Calculated properties

(010) Ni6Pd2Fe surface (C2/m), slab thickness = 3.6 Å / HSE06 / computed VBM–CBM gap: 0.00 eV
(0001) Ti3AsSe3 surface (P63/m), slab thickness = 8.8 Å / r2SCAN+rVV10 / computed VBM–CBM gap: 0.00 eV
Ru2Mn2ScLuSi4 (C222) / HSE06 / computed VBM–CBM gap: 0.00 eV
Li2K3CsSb2 (Pm) / r2SCANh / computed VBM–CBM gap: 1.65 eV
InSc2S, (11-20)-oriented slab, approximately 9 Å thick, indexed in the unit cell of the ordered structure / PBEsol / computed VBM–CBM gap: 0.00 eV
Hg3Y (P63/mmc) / HSE06 / computed VBM–CBM gap: 0.00 eV [lab value: band gap 0 eV (a metal, no gap)]
(100) AlGaHf surface (P4/nmm), slab thickness = 3.8 Å / LDA / computed VBM–CBM gap: 0.00 eV
Pt2YGe2 (P4/nmm) / HSE06 / computed VBM–CBM gap: 0.00 eV
Ga2NbV2 (P4/mbm) / HSE12s / computed VBM–CBM gap: 0.00 eV
(001) SnNi2As surface (Pmmn), slab thickness = 6.5 Å / HSE06 / computed VBM–CBM gap: 0.00 eV
Pb14Pt3Pd3 (R3m) / LDA / computed VBM–CBM gap: 0.00 eV
V5Al (Cmmm), (100) surface, 4.3 Å film / PBEsol / computed VBM–CBM gap: 0.00 eV
Co5NiGa6 (Cmmm), (010) surface, 6.0 Å film / HISS / computed VBM–CBM gap: 0.00 eV
BeTl2SiTe4 (I-42m), (100) surface, 8.3 Å film / r²SCAN / computed VBM–CBM gap: 0.83 eV
AgTlS (Pnma), (010) surface, 4.3 Å film / HSE06 / computed VBM–CBM gap: 2.49 eV
Ga3Zn7 (P-1) / r²SCAN / computed VBM–CBM gap: 0.00 eV